Simulation summary

Cd3ZnO4 [P-43m, no. 215], -1% biaxial strain parallel to (110); HISS; theoretical smallest direct gap 2.020 eV; energy relative to the unstrained cell 1.442 meV/atom; mean in-plane stress, positive in tension -1.543 GPa; vs measured: unstrained Cd3ZnO4 (alloy, Fm-3m): optical gap = 2.8 eV
Fe2BiSbO8 [Immm, no. 71], +2.4% uniaxial deformation along [100], cell otherwise fixed; BLYP; net moment 0.0 μB/atom
vacancy-ordered layered perovskite Cs3Bi2Br9, +1.5% biaxial strain parallel to (0001); HSE06; theoretical smallest direct gap 3.305 eV; energy relative to the unstrained cell 0.856 meV/atom; mean in-plane stress, positive in tension 0.211 GPa; vs measured: unstrained Cs3Bi2Br9 (layered vacancy-ordered triple perovskite, P-3m1): optical gap = 2.58 eV (powder, 300 K, diffuse reflectance)
RbTlIn2Cl4 [P2/m], +1.2% biaxial strain in the (010) plane; r²SCAN; volume 34 Å³/atom
Mg3Y6Cu2Ni [Cmmm]; HSE06; volume 24 Å³/atom
BaAgAu2Zn [I-4m2]; MACE-MPA-0 (machine-learned potential); volume 25 Å³/atom
Sc2AlN3 [P-3m1, no. 164], +2.4% biaxial strain parallel to (0001); r²SCAN; lowest optical phonon at the zone centre (negative if imaginary) 177.8 cm⁻¹; mean lattice thermal conductivity at 300 K 12.51 W/(m K); lattice thermal conductivity along the c axis at 300 K 14.02 W/(m K); mean lattice thermal conductivity at 300 K with a single isotope of each element 12.51 W/(m K)
HfV3C4 [Pmm2]; HSE06; lowest optical phonon at the zone centre (negative if imaginary) 111.8 cm⁻¹
Mg5PdAl [P4/mmm, no. 123]; HISS; volume 21 Å³/atom
RbNaSe [P4/nmm, no. 129]; PBEsol+D3(BJ); theoretical band gap 1.8 eV
BaCaCdSe3 [Cmcm]; SevenNet-l3i5 (machine-learned potential) (remark: without LO-TO splitting); top optical phonon 194 cm-1
NaRhS2 [P-3m1, no. 164]; r2SCAN+D3(BJ)-ATM; volume 18 Å³/atom